## RbRu₂O₆ [P3̄1m]
DFT (r2SCAN) results
E_form: -1.2 eV per atom

## ScCu₄Al [F4̄3m]
DFT-LDA results
theoretical band gap: 0.0 eV

## TaV₃Ru₆ [P2₁/m]
DFT (r2SCAN) results
mean energy for a set of vacant lattice sites: 1.89 eV

## Sr₂₃CePoTe₇O₄₈ [P1̄]
r2SCANh results
density: 5.60 g/cc

## Ni₈Cu₃Ga₄Ge₂Si₂ [Amm2]
DFT (r2SCAN) results
net magnetic moment μ: 0.0 Bohr magnetons per atom

## pyrite-type GeN₂ [Pa3̄]
DFT (r2SCAN) results
B0: 274 GPa
measured: bulk modulus = 284 GPa

## LuBiMg2O6 [R3]
DFT (r2SCAN) results
volume per atom: 12 Å³/atom

## Zn₈SnS₈Cl₄ [P4̄2m]
r2SCAN+rVV10 results
B0: 36 GPa